Relaxed structures from a DFT study of Ru on B's site in BN (P63/mmc)

They can include metastable forms and reference structures, such as a clean host or a free molecule. Learned potentials proposed many of the starting structures, and made any amorphous part.

A periodic cell (B47N48Ru, charge -1), relaxed in DD-RSH-CAM with forces of up to 0.26 eV/Å left:
96
Lattice="3.7508 -6.4965 6.5286 -7.5016 0 6.5286 -5.001 -8.662 0" pbc="T T T"
B -1.269 -0.726 1.359
N -3.755 -3.603 1.639
N -1.254 -3.616 1.612
B -2.51 -2.896 1.558
B -0.004 -2.88 1.593
N 0.001 -1.443 1.562
B -3.719 -9.393 1.718
B -1.27 -5.062 1.709
B -2.509 -7.246 1.881
N -2.512 -5.782 1.859
B -3.781 -5.047 1.872
N -3.661 -8.039 2.078
N -5.04 -5.647 2.082
Ru -5.374 -7.431 2.837
B -7.494 -10.099 4.841
N -8.747 -9.378 4.832
N -6.236 -9.383 4.846
B -8.748 -7.934 4.84
B -6.222 -7.921 4.837
N -7.496 -7.204 4.848
N 1.25 -5.055 4.849
B -3.749 -12.276 4.878
N -4.998 -11.551 4.884
N -2.5 -11.554 4.888
B -4.992 -10.109 4.908
B -2.5 -10.111 4.925
N -1.249 -9.387 4.905
B -1.245 -7.942 4.91
N 0.002 -7.22 4.867
B -7.503 -5.764 4.915
B -2.494 -5.769 4.941
B 0.002 -5.775 4.87
N -1.246 -5.049 4.893
B -6.252 -3.605 4.916
B -3.747 -3.599 4.908
B -1.248 -3.607 4.879
N -5 -2.881 4.894
N -2.496 -2.879 4.871
B -5 -1.439 4.859
N -3.744 -9.387 4.971
B -3.727 -7.937 4.988
N -2.484 -7.213 4.968
B -4.987 -5.752 4.992
N -6.252 -5.043 4.976
N -3.738 -5.037 4.971
N -4.965 -7.195 5.07
N -2.573 -14.482 7.726
B -3.756 -13.728 7.887
N 1.235 -7.962 7.954
B -0.003 -7.217 7.982
N -0.022 -5.771 7.952
B -1.252 -5.047 8.05
N -6.243 -12.265 8.079
N -3.742 -12.269 8.086
B -7.488 -11.545 8.106
B -4.982 -11.549 8.095
N -9.974 -10.125 8.112
N -7.483 -10.104 8.125
N -4.992 -10.099 8.123
N -2.506 -10.07 8.113
B -6.237 -9.379 8.133
B -3.747 -9.365 8.108
B -1.247 -9.372 8.123
N -6.243 -7.934 8.145
N -3.752 -7.922 8.121
N -1.253 -7.928 8.073
B -4.999 -7.205 8.137
B -2.498 -7.207 8.098
N -5.002 -5.764 8.145
N -2.502 -5.766 8.103
B -3.748 -5.047 8.124
N -6.248 -3.606 8.145
N -3.738 -3.609 8.112
B -4.989 -2.891 8.113
B -2.489 -11.515 8.25
B -8.736 -9.384 8.151
N -8.737 -7.944 8.202
B -7.5 -7.217 8.177
N -7.505 -5.772 8.193
B -6.257 -5.045 8.16
B -7.505 -14.437 11.381
N -8.752 -13.718 11.365
N -6.251 -13.715 11.383
B -8.755 -12.279 11.402
B -6.255 -12.273 11.404
N -7.504 -11.554 11.405
N -5.005 -11.548 11.422
B -7.505 -10.111 11.412
B -5.005 -10.106 11.41
N -6.255 -9.387 11.392
N -3.753 -9.384 11.406
B -6.251 -7.943 11.384
B -3.752 -7.941 11.384
N -5.002 -7.223 11.366
N -2.501 -7.219 11.378
B -5 -5.778 11.4

A periodic cell (B47N48Ru, charge -2, net moment 1 μB), relaxed in DD-RSH-CAM with forces of up to 0.22 eV/Å left:
96
Lattice="3.7508 -6.4965 6.5286 -7.5016 0 6.5286 -5.001 -8.662 0" pbc="T T T"
Ru -4.562 -7.516 0.7
N -6.339 -7.992 1.569
B -3.748 -5.011 1.619
B -1.26 -5.039 1.708
N -3.749 -3.567 1.698
N -1.247 -3.587 1.693
B -2.507 -2.867 1.728
B 0.003 -2.857 1.714
N -2.529 -1.444 1.743
B -1.288 -0.702 1.739
N -2.497 -5.751 1.783
N 0.011 -1.418 1.818
B -2.525 -7.238 1.858
B -3.704 -9.377 2.001
N -3.595 -8.014 2.517
B -3.757 -7.946 4.167
N -3.764 -9.416 4.633
N -5.023 -7.225 4.597
B -6.244 -7.944 4.717
N -2.494 -7.225 4.661
B -5.012 -5.812 4.726
B -4.999 -10.117 4.761
B -2.529 -10.114 4.767
N -6.26 -9.4 4.777
N -1.262 -9.4 4.783
B -1.274 -7.947 4.777
N -7.506 -7.232 4.829
B -7.507 -5.794 4.832
B -2.507 -5.808 4.768
N -6.26 -5.07 4.835
N -3.759 -5.073 4.777
B -3.764 -12.288 4.902
N -5.011 -11.569 4.878
N -2.516 -11.562 4.878
B -7.505 -10.119 4.859
N -8.76 -9.401 4.917
B -8.755 -7.948 4.889
N -0.008 -7.237 4.889
B -0.013 -5.795 4.904
N -1.257 -5.07 4.888
N 1.236 -5.071 4.928
B -6.258 -3.634 4.88
B -3.758 -3.638 4.851
B -1.258 -3.629 4.887
N -5.009 -2.909 4.897
N -2.509 -2.906 4.879
B -5.01 -1.464 4.952
N -1.195 -12.17 7.856
N -3.736 -12.263 8.02
B -2.456 -11.548 7.992
B -3.749 -13.725 8.098
N -6.243 -12.255 8.108
B -7.489 -11.535 8.111
B -4.975 -11.543 8.069
N -7.486 -10.094 8.108
N -4.993 -10.093 8.082
N -2.498 -10.084 8.119
B -6.238 -9.37 8.091
B -3.742 -9.369 8.107
N -6.249 -7.925 8.103
N -3.757 -7.922 8.133
B -7.507 -7.205 8.133
B -5.003 -7.201 8.114
B -2.511 -7.197 8.145
N -5.005 -5.756 8.131
N -2.513 -5.754 8.139
B -3.755 -5.036 8.124
B -1.258 -5.038 8.146
N -3.743 -3.595 8.12
N -9.978 -10.106 8.237
B -8.735 -9.368 8.177
B -1.254 -9.361 8.17
N -8.739 -7.932 8.164
N -1.268 -7.917 8.178
B -0.016 -7.201 8.211
N -7.5 -5.757 8.177
N -0.029 -5.761 8.181
B -6.256 -5.034 8.159
N -6.248 -3.591 8.189
B -4.993 -2.873 8.168
N -6.24 -13.719 11.441
B -6.254 -12.29 11.405
N -7.509 -11.564 11.4
N -5.006 -11.562 11.38
B -7.519 -10.121 11.375
B -5.01 -10.123 11.404
N -6.261 -9.402 11.402
N -3.759 -9.404 11.431
B -6.263 -7.958 11.435
B -8.769 -12.269 11.47
B -3.753 -7.96 11.486
N -5.011 -7.24 11.473
B -5.022 -5.792 11.515
N -8.778 -13.717 11.55
N -2.509 -7.248 11.555
B -7.491 -14.438 11.718

A periodic cell (B47N48Ru, charge -3), relaxed in DD-RSH-CAM with forces of up to 0.27 eV/Å left:
96
Lattice="3.7508 -6.4965 6.5286 -7.5016 0 6.5286 -5.001 -8.662 0" pbc="T T T"
N -3.68 -7.935 1.368
B -3.777 -9.332 1.532
N -3.806 -3.635 1.534
B -2.489 -7.229 1.598
N -1.278 -3.618 1.621
B -2.567 -2.934 1.582
B -0.035 -2.875 1.604
N -2.57 -1.495 1.629
N -0.031 -1.441 1.58
N -2.505 -5.794 1.73
B -3.886 -5.153 1.653
B -1.291 -5.068 1.674
B -1.321 -0.743 1.693
N -6.394 -8.038 1.866
N -5.027 -5.589 2.569
B -4.993 -5.78 4.161
N -4.995 -7.242 4.62
B -6.228 -7.941 4.729
B -3.769 -7.942 4.748
N -6.259 -5.05 4.684
N -3.728 -5.053 4.662
N -7.496 -7.222 4.806
N -2.5 -7.224 4.79
B -7.483 -5.768 4.796
B -2.507 -5.772 4.766
B -6.248 -3.634 4.797
B -3.74 -3.639 4.774
N -4.993 -2.897 4.8
N -4.997 -11.554 4.932
B -7.493 -10.112 4.878
B -4.997 -10.109 4.888
N -8.747 -9.39 4.885
N -6.248 -9.393 4.869
N -3.751 -9.39 4.884
N -1.25 -9.385 4.945
B -8.743 -7.937 4.886
B -1.258 -7.946 4.882
N 0.002 -7.22 4.919
B 0.007 -5.773 4.942
N -1.243 -5.056 4.896
B -1.244 -3.615 4.896
N -2.494 -2.893 4.88
B -4.993 -1.46 4.876
B -3.732 -12.262 5.017
B -2.504 -10.12 4.982
N 1.253 -5.055 5.009
N -2.504 -11.544 5.111
B -1.188 -12.245 5.453
Ru -1.432 -13.197 7.347
B -1.275 -9.399 8.137
N -3.78 -7.944 8.134
N -1.298 -7.947 8.125
B -5.019 -7.218 8.147
B -2.534 -7.223 8.135
N -6.274 -3.606 8.148
N -6.271 -12.28 8.193
B -7.517 -11.557 8.183
B -5.006 -11.568 8.249
N -10.017 -10.102 8.162
N -7.51 -10.117 8.178
N -5.019 -10.119 8.201
N -2.537 -10.097 8.235
B -8.762 -9.39 8.177
B -6.262 -9.394 8.181
B -3.769 -9.392 8.177
N -8.727 -7.956 8.198
N -6.256 -7.949 8.173
B -7.504 -7.223 8.188
B -0.045 -7.241 8.166
N -7.513 -5.779 8.179
N -5.026 -5.775 8.159
N -2.545 -5.777 8.152
N -0.077 -5.795 8.228
B -1.293 -5.065 8.191
B -6.277 -5.049 8.156
B -3.784 -5.049 8.152
N -3.773 -3.608 8.164
B -5.026 -2.876 8.166
B -3.799 -13.779 8.366
N -3.767 -12.288 8.39
B -2.501 -11.525 8.551
N -4.989 -11.546 11.419
B -4.994 -10.107 11.431
N -6.24 -9.377 11.429
N -3.744 -9.385 11.427
N -6.243 -13.716 11.486
B -6.247 -12.256 11.476
N -7.465 -11.53 11.499
B -7.491 -10.114 11.473
B -6.248 -7.941 11.466
B -3.745 -7.947 11.479
N -4.996 -7.226 11.505
N -2.49 -7.229 11.465
B -7.487 -14.447 11.576
B -4.989 -5.78 11.61
N -8.743 -13.74 11.69

A periodic cell (B47N48Ru, charge +3), relaxed in DD-RSH-CAM with forces of up to 0.16 eV/Å left:
96
Lattice="3.7508 -6.4965 6.5286 -7.5016 0 6.5286 -5.001 -8.662 0" pbc="T T T"
B -2.494 -2.893 1.546
N -2.517 -1.459 1.531
B -3.718 -9.461 1.648
B -2.423 -7.204 1.626
N -2.496 -5.771 1.625
B -3.704 -5.004 1.635
B -1.23 -5.049 1.592
N -3.75 -3.596 1.557
N -1.25 -3.611 1.58
B 0.007 -2.908 1.6
N 0 -1.448 1.633
B -1.277 -0.787 1.594
N -6.37 -8.001 1.716
N -3.634 -8.008 1.796
N -5.008 -5.645 1.846
Ru -5.023 -7.255 2.661
N -5.001 -7.217 4.723
B -3.748 -12.275 4.895
N -2.498 -11.552 4.901
N -5.001 -11.548 4.908
B -7.513 -10.112 4.925
B -5 -10.118 4.928
B -2.486 -10.117 4.906
N -8.753 -9.383 4.913
N -6.252 -9.384 4.926
N -3.747 -9.387 4.916
N -1.246 -9.386 4.889
B -6.299 -7.965 4.93
B -3.7 -7.968 4.921
B -8.767 -7.944 4.917
B -1.233 -7.946 4.897
N -7.505 -7.217 4.924
N -2.495 -7.218 4.914
N 0.003 -7.219 4.879
B -7.512 -5.766 4.924
B -2.49 -5.768 4.925
B 0.004 -5.776 4.887
B -5.001 -5.715 4.923
N -1.25 -5.052 4.902
N 1.25 -5.052 4.888
N -6.253 -5.046 4.921
N -3.749 -5.047 4.926
B -6.255 -3.591 4.912
B -3.752 -3.594 4.924
B -1.251 -3.608 4.912
N -5.002 -2.883 4.905
N -2.502 -2.885 4.915
B -5.008 -1.44 4.9
B -3.832 -13.698 8.125
N -6.259 -12.269 8.129
B -7.507 -11.552 8.136
B -5.026 -11.535 8.136
N -9.983 -10.131 8.126
N -7.499 -10.109 8.133
N -5.007 -10.1 8.131
N -2.516 -10.077 8.113
B -8.732 -9.396 8.125
B -6.255 -9.378 8.133
B -3.775 -9.361 8.118
B -1.255 -9.366 8.095
N -8.726 -7.945 8.112
N -6.245 -7.938 8.119
N -3.759 -7.93 8.107
N -1.258 -7.937 8.09
B -7.478 -7.215 8.124
B -5.003 -7.21 8.135
B -2.514 -7.209 8.108
B -0.017 -7.222 8.066
N -7.499 -5.776 8.127
N -5.008 -5.773 8.129
N -2.514 -5.776 8.117
N -0.034 -5.777 8.074
B -6.249 -5.055 8.138
B -3.758 -5.056 8.135
B -1.281 -5.045 8.106
N -6.251 -3.612 8.139
N -3.749 -3.619 8.139
B -4.989 -2.913 8.135
N -3.762 -12.265 8.166
B -2.56 -11.486 8.188
B -7.507 -14.438 11.413
N -8.752 -13.716 11.416
N -6.253 -13.716 11.435
B -8.75 -12.277 11.411
B -6.253 -12.272 11.421
N -7.5 -11.552 11.419
N -5 -11.549 11.429
B -7.495 -10.109 11.407
B -5.001 -10.102 11.415
N -6.25 -9.384 11.403
N -3.752 -9.381 11.421
B -6.247 -7.94 11.4
B -3.754 -7.936 11.408
N -5.001 -7.217 11.406
N -2.502 -7.217 11.419
B -5.002 -5.775 11.404

A periodic cell (B47N48Ru, charge +3, net moment 2 μB), relaxed in DD-RSH-CAM:
96
Lattice="3.7508 -6.4965 6.5286 -7.5016 0 6.5286 -5.001 -8.662 0" pbc="T T T"
B -3.721 -9.475 1.625
B -2.41 -7.201 1.625
N -2.494 -5.774 1.625
B -3.693 -4.996 1.613
B -1.225 -5.048 1.599
N -3.747 -3.594 1.568
N -1.246 -3.613 1.584
B -2.49 -2.896 1.56
B 0.009 -2.914 1.591
N -2.513 -1.46 1.552
N 0.001 -1.453 1.609
B -1.272 -0.804 1.598
N -6.362 -8 1.743
N -3.641 -8.006 1.777
N -5.007 -5.651 1.773
Ru -5.012 -7.225 2.638
N -5.001 -7.218 4.703
B -3.749 -12.274 4.904
N -2.498 -11.552 4.912
N -5.001 -11.547 4.908
B -7.515 -10.112 4.916
B -5 -10.117 4.92
B -2.485 -10.117 4.91
N -8.754 -9.383 4.907
N -6.253 -9.385 4.913
N -3.747 -9.387 4.911
N -1.247 -9.386 4.899
B -6.303 -7.968 4.91
B -3.699 -7.969 4.907
B -8.769 -7.945 4.912
B -1.232 -7.947 4.903
N -7.505 -7.218 4.911
N -2.495 -7.219 4.906
N 0.003 -7.219 4.896
B -7.513 -5.766 4.914
B -2.49 -5.768 4.915
B 0.003 -5.776 4.899
B -5.002 -5.715 4.908
N -1.251 -5.052 4.903
N 1.25 -5.052 4.906
N -6.253 -5.048 4.904
N -3.75 -5.048 4.907
B -6.256 -3.591 4.903
B -3.752 -3.593 4.912
B -1.252 -3.608 4.909
N -5.002 -2.885 4.898
N -2.502 -2.885 4.908
B -5.007 -1.441 4.899
B -3.845 -13.689 8.135
N -6.263 -12.268 8.135
N -3.768 -12.262 8.149
B -7.511 -11.55 8.139
B -5.037 -11.531 8.132
B -2.571 -11.482 8.148
N -9.986 -10.133 8.121
N -7.503 -10.106 8.135
N -5.01 -10.098 8.13
N -2.519 -10.079 8.109
B -8.735 -9.395 8.127
B -6.257 -9.378 8.133
B -3.777 -9.358 8.12
B -1.258 -9.365 8.101
N -8.723 -7.943 8.121
N -6.246 -7.938 8.119
N -3.758 -7.928 8.113
N -1.255 -7.937 8.103
B -7.473 -7.212 8.127
B -5.004 -7.211 8.137
B -2.511 -7.211 8.118
B -0.018 -7.221 8.091
N -7.497 -5.774 8.129
N -5.004 -5.775 8.131
N -2.514 -5.776 8.125
N -0.034 -5.772 8.1
B -6.245 -5.058 8.139
B -3.758 -5.056 8.14
B -1.287 -5.044 8.119
N -6.251 -3.617 8.136
N -3.75 -3.618 8.14
B -4.992 -2.919 8.132
B -7.507 -14.437 11.424
N -8.752 -13.715 11.432
N -6.254 -13.717 11.44
B -8.748 -12.276 11.425
B -6.253 -12.273 11.427
N -7.499 -11.552 11.432
N -5 -11.55 11.43
B -7.494 -10.109 11.419
B -5 -10.102 11.419
N -6.249 -9.385 11.415
N -3.751 -9.38 11.421
B -6.247 -7.942 11.416
B -3.753 -7.936 11.418
N -5.001 -7.217 11.425
N -2.501 -7.217 11.429
B -5 -5.775 11.422

A periodic cell (B47N48Ru, charge -3, net moment 2 μB), relaxed in DD-RSH-CAM with forces of up to 0.19 eV/Å left:
96
Lattice="3.7508 -6.4965 6.5286 -7.5016 0 6.5286 -5.001 -8.662 0" pbc="T T T"
B -3.754 -9.359 1.598
N -3.649 -7.978 1.551
N -3.791 -3.613 1.622
B -2.554 -2.903 1.632
B -0.038 -2.868 1.622
N -2.56 -1.467 1.638
N -0.031 -1.434 1.569
B -1.312 -0.697 1.585
B -2.486 -7.247 1.724
B -1.292 -5.061 1.727
N -1.281 -3.611 1.659
N -2.508 -5.785 1.845
B -3.842 -5.086 1.841
N -5.028 -5.581 2.577
B -5.003 -5.778 4.166
N -4.999 -7.242 4.614
B -6.228 -7.941 4.739
B -3.769 -7.94 4.736
N -6.26 -5.053 4.695
N -3.73 -5.056 4.674
N -7.495 -7.224 4.802
N -2.498 -7.225 4.795
B -7.483 -5.77 4.794
B -2.508 -5.773 4.779
B -6.247 -3.639 4.803
B -3.741 -3.641 4.788
N -4.993 -2.898 4.811
N -4.999 -11.555 4.906
B -7.492 -10.115 4.881
B -4.997 -10.109 4.867
B -2.507 -10.113 4.922
N -8.744 -9.392 4.891
N -6.248 -9.393 4.86
N -3.753 -9.388 4.855
N -1.247 -9.386 4.93
B -8.739 -7.94 4.883
B -1.256 -7.945 4.883
N 0.004 -7.221 4.922
B 0.007 -5.775 4.931
N -1.241 -5.058 4.9
B -1.244 -3.616 4.896
N -2.494 -2.896 4.889
B -4.991 -1.462 4.886
B -3.739 -12.263 4.951
N -2.511 -11.54 4.971
N 1.255 -5.055 4.962
B -1.244 -12.244 5.315
Ru -1.274 -13.117 7.279
N -2.66 -14.473 8.074
B -1.289 -9.401 8.141
N -3.784 -7.952 8.13
N -1.301 -7.951 8.134
B -5.022 -7.227 8.15
B -2.54 -7.232 8.138
N -6.29 -12.287 8.22
B -7.527 -11.565 8.201
N -10.005 -10.13 8.202
N -7.514 -10.123 8.203
N -5.028 -10.121 8.206
N -2.536 -10.113 8.15
B -8.761 -9.397 8.218
B -6.265 -9.4 8.194
B -3.768 -9.407 8.15
N -6.259 -7.953 8.181
B -7.502 -7.226 8.218
B -0.052 -7.234 8.178
N -7.523 -5.779 8.205
N -5.037 -5.782 8.165
N -2.557 -5.787 8.169
N -0.094 -5.796 8.248
B -6.286 -5.052 8.171
B -3.793 -5.062 8.162
B -1.31 -5.069 8.219
N -6.282 -3.61 8.168
N -3.778 -3.623 8.18
B -5.025 -2.895 8.188
B -3.825 -13.749 8.251
B -5.018 -11.574 8.273
N -8.719 -7.958 8.259
N -3.803 -12.29 8.383
B -2.469 -11.592 8.37
N -4.993 -11.548 11.437
B -4.993 -10.11 11.445
N -3.743 -9.388 11.436
N -6.239 -13.716 11.477
B -6.247 -12.261 11.485
N -7.478 -11.537 11.516
B -7.493 -10.112 11.482
N -6.241 -9.38 11.452
B -3.741 -7.95 11.479
B -6.246 -7.942 11.469
N -4.993 -7.224 11.492
N -2.489 -7.229 11.469
B -7.484 -14.447 11.55
N -8.741 -13.734 11.629
B -4.996 -5.781 11.564

A periodic cell (B47N48Ru, charge -2, net moment 3 μB), relaxed in DD-RSH-CAM with forces of up to 0.25 eV/Å left:
96
Lattice="3.7508 -6.4965 6.5286 -7.5016 0 6.5286 -5.001 -8.662 0" pbc="T T T"
N -3.754 -3.58 1.5
B -2.513 -2.884 1.514
N -2.529 -1.461 1.499
B -3.72 -9.386 1.616
B -2.486 -7.249 1.617
N -2.502 -5.775 1.612
B -1.269 -5.057 1.59
B -3.777 -5.028 1.603
N -1.254 -3.61 1.564
B -0.008 -2.873 1.59
N -0.004 -1.447 1.611
B -1.288 -0.716 1.603
N -6.375 -8.003 1.716
N -3.638 -8.009 1.699
N -5.011 -5.64 1.715
Ru -5.001 -7.219 3.039
B -3.748 -12.275 4.913
N -4.999 -11.558 4.923
N -2.501 -11.553 4.902
B -7.496 -10.106 4.908
B -5.002 -10.113 4.94
B -2.508 -10.107 4.91
N -8.753 -9.384 4.89
N -6.252 -9.398 4.949
N -3.752 -9.399 4.945
N -1.252 -9.383 4.884
B -8.751 -7.935 4.909
B -6.241 -7.934 4.899
B -3.764 -7.935 4.893
B -1.256 -7.935 4.897
N -7.516 -7.211 4.943
N -2.489 -7.21 4.938
N 0.002 -7.217 4.883
B -7.51 -5.771 4.932
B -5.003 -5.789 4.891
B -2.495 -5.771 4.929
B 0.004 -5.774 4.901
N -1.242 -5.051 4.913
N 1.254 -5.055 4.898
N -6.266 -5.045 4.94
N -3.739 -5.046 4.941
B -6.255 -3.614 4.9
B -3.748 -3.616 4.904
B -1.249 -3.61 4.911
N -5.002 -2.888 4.886
N -2.499 -2.889 4.903
B -5 -1.445 4.885
N -5.001 -7.218 5.197
N -6.259 -12.271 8.13
B -7.501 -11.556 8.131
B -4.994 -11.555 8.14
N -9.976 -10.141 8.084
N -7.492 -10.115 8.13
N -5.008 -10.103 8.137
N -2.527 -10.067 8.068
B -8.741 -9.393 8.101
B -6.248 -9.385 8.135
B -3.763 -9.368 8.107
B -1.262 -9.373 8.055
N -8.711 -7.95 8.087
N -6.244 -7.941 8.147
N -3.765 -7.928 8.136
N -1.271 -7.931 8.071
B -7.49 -7.22 8.117
B -5.006 -7.212 8.143
B -2.515 -7.215 8.107
B -0.017 -7.218 8.052
N -7.503 -5.773 8.132
N -2.521 -5.774 8.122
N -0.051 -5.776 8.06
B -6.261 -5.051 8.138
B -3.761 -5.056 8.137
B -1.273 -5.054 8.101
N -6.256 -3.614 8.131
N -3.75 -3.62 8.133
B -4.998 -2.901 8.114
B -3.775 -13.741 8.15
N -3.765 -12.267 8.163
B -2.493 -11.52 8.152
N -5.01 -5.772 8.155
B -7.504 -14.436 11.432
N -8.752 -13.715 11.414
N -6.256 -13.713 11.425
B -8.754 -12.274 11.435
B -6.258 -12.27 11.431
N -7.506 -11.548 11.415
N -5.01 -11.544 11.436
B -7.508 -10.104 11.412
B -5.006 -10.104 11.418
N -6.255 -9.381 11.401
N -3.755 -9.382 11.413
B -6.252 -7.938 11.41
B -3.75 -7.94 11.415
N -5 -7.219 11.409
N -2.501 -7.218 11.41
B -4.997 -5.775 11.432

A periodic cell (B47N48Ru, charge -3), relaxed in r2SCAN+rVV10 with forces of up to 0.25 eV/Å left:
96
Lattice="3.7508 -6.4965 6.5286 -7.5016 0 6.5286 -5.001 -8.662 0" pbc="T T T"
N -3.697 -7.926 1.382
B -3.789 -9.331 1.546
N -3.802 -3.642 1.502
B -2.497 -7.22 1.618
N -1.28 -3.617 1.621
B -2.566 -2.931 1.57
B -0.037 -2.876 1.604
N -2.562 -1.489 1.631
N -0.033 -1.441 1.582
N -2.51 -5.789 1.743
B -3.885 -5.156 1.653
B -1.292 -5.065 1.68
B -1.314 -0.733 1.717
N -6.375 -8.028 1.933
N -5.018 -5.6 2.586
B -4.992 -5.784 4.186
N -4.995 -7.242 4.646
N -6.253 -5.053 4.71
N -3.727 -5.053 4.678
B -6.229 -7.939 4.761
B -3.766 -7.941 4.758
N -7.496 -7.221 4.837
N -2.497 -7.225 4.786
B -7.48 -5.768 4.82
B -2.506 -5.773 4.778
B -6.245 -3.635 4.806
B -3.74 -3.636 4.788
N -4.992 -2.896 4.799
N -4.997 -11.554 4.933
B -7.494 -10.111 4.905
B -4.998 -10.108 4.903
N -8.747 -9.388 4.899
N -6.248 -9.391 4.904
N -3.751 -9.389 4.886
N -1.247 -9.386 4.928
B -8.742 -7.936 4.9
B -1.255 -7.947 4.874
N 0.004 -7.222 4.913
B 0.006 -5.775 4.945
N -1.244 -5.057 4.911
B -1.245 -3.615 4.912
N -2.493 -2.892 4.903
B -4.993 -1.459 4.874
B -3.735 -12.264 5
B -2.504 -10.117 4.962
N 1.251 -5.057 5.005
N -2.506 -11.542 5.071
B -1.202 -12.245 5.412
Ru -1.441 -13.191 7.311
B -1.275 -9.404 8.099
N -1.292 -7.95 8.098
N -3.779 -7.945 8.111
B -5.02 -7.22 8.136
B -2.53 -7.226 8.114
N -2.543 -5.779 8.141
B -3.784 -5.051 8.147
N -6.276 -3.606 8.15
N -6.272 -12.282 8.19
B -7.519 -11.557 8.183
B -5.006 -11.571 8.249
N -10.026 -10.097 8.175
N -7.515 -10.116 8.179
N -5.019 -10.121 8.194
N -2.533 -10.106 8.19
B -8.768 -9.388 8.188
B -6.264 -9.396 8.177
B -3.766 -9.396 8.152
N -8.738 -7.953 8.216
N -6.259 -7.95 8.168
B -7.508 -7.223 8.196
B -0.04 -7.24 8.161
N -7.518 -5.78 8.185
N -5.028 -5.775 8.155
N -0.067 -5.795 8.233
B -1.289 -5.066 8.187
B -6.28 -5.049 8.157
N -3.776 -3.607 8.167
B -5.029 -2.874 8.172
B -3.79 -13.771 8.391
N -3.768 -12.288 8.403
B -2.481 -11.544 8.509
N -4.989 -11.547 11.43
B -4.993 -10.108 11.429
N -6.241 -9.38 11.411
N -3.742 -9.387 11.432
N -6.243 -13.714 11.477
B -6.248 -12.256 11.467
N -7.473 -11.534 11.475
B -7.491 -10.116 11.451
B -6.245 -7.944 11.458
B -3.744 -7.949 11.473
N -4.995 -7.228 11.505
N -2.491 -7.227 11.452
B -7.487 -14.445 11.55
N -8.74 -13.734 11.65
B -4.989 -5.78 11.607

A periodic cell (B47N48Ru, atomic moments summing to 0.9 μB), relaxed in r2SCAN+rVV10:
96
Lattice="3.7508 -6.4965 6.5286 -7.5016 0 6.5286 -5.001 -8.662 0" pbc="T T T"
N -3.626 -7.984 1.301
B -3.737 -9.386 1.483
N -0.002 -1.438 1.486
B -1.267 -0.721 1.49
B -2.466 -7.227 1.589
B -0.002 -2.875 1.601
N -2.496 -5.771 1.686
B -1.249 -5.046 1.681
N -1.25 -3.602 1.684
B -2.498 -2.875 1.748
N -2.511 -1.442 1.697
B -3.741 -5.029 1.829
N -3.745 -3.588 1.846
N -5.005 -5.687 1.858
B -3.764 -12.274 4.823
N -2.506 -11.553 4.838
N 1.24 -5.055 4.785
N -5.003 -11.549 4.884
B -7.5 -10.106 4.924
B -5.003 -10.104 4.907
B -2.505 -10.101 4.902
N -8.75 -9.384 4.903
N -6.25 -9.384 4.92
N -3.751 -9.384 4.92
N -1.252 -9.388 4.935
B -8.744 -7.943 4.864
B -6.247 -7.94 4.917
B -3.753 -7.939 4.934
B -1.253 -7.941 4.935
N -7.498 -7.219 4.9
N -4.999 -7.219 4.942
N -2.501 -7.22 4.944
N -0.002 -7.221 4.907
B -7.497 -5.777 4.908
B -5 -5.777 4.938
B -2.502 -5.776 4.943
B -0.008 -5.778 4.87
N -6.251 -5.053 4.938
N -1.252 -5.053 4.918
B -6.251 -3.611 4.93
B -1.254 -3.61 4.915
N -5 -2.888 4.942
N -2.5 -2.887 4.946
B -4.997 -1.448 4.891
N -3.75 -5.053 4.958
B -3.75 -3.61 4.953
Ru -1.249 -13.45 6.946
N -2.63 -14.482 7.814
B -3.791 -13.725 8.095
N -6.259 -12.273 8.187
N -3.761 -12.27 8.186
B -7.503 -11.552 8.187
B -5.007 -11.55 8.2
N -9.993 -10.114 8.184
N -7.498 -10.111 8.204
N -5.006 -10.105 8.224
B -8.745 -9.389 8.208
B -6.252 -9.385 8.21
N -8.725 -7.946 8.244
N -6.247 -7.942 8.207
N -3.759 -7.935 8.21
B -7.49 -7.217 8.22
B -5.005 -7.215 8.188
B -2.508 -7.219 8.222
B -0.012 -7.221 8.238
N -7.501 -5.772 8.186
N -5.008 -5.772 8.17
N -2.516 -5.777 8.197
N -0.035 -5.78 8.229
B -3.76 -5.054 8.173
B -1.269 -5.054 8.212
B -6.257 -5.047 8.167
N -6.254 -3.605 8.151
N -3.753 -3.612 8.186
B -5.002 -2.888 8.173
B -2.518 -11.527 8.338
B -3.762 -9.374 8.259
B -1.256 -9.378 8.34
N -1.262 -7.94 8.266
N -2.518 -10.085 8.351
N -8.753 -13.728 11.246
B -7.481 -14.453 11.301
N -6.243 -13.716 11.323
B -8.753 -12.255 11.31
N -5.005 -7.227 11.337
N -2.499 -7.227 11.345
B -5.023 -5.791 11.295
B -6.24 -12.274 11.363
N -7.498 -11.553 11.376
N -4.999 -11.55 11.42
B -7.502 -10.103 11.438
B -5.001 -10.107 11.435
N -6.254 -9.387 11.446
N -3.752 -9.386 11.431
B -6.257 -7.944 11.412
B -3.752 -7.947 11.37
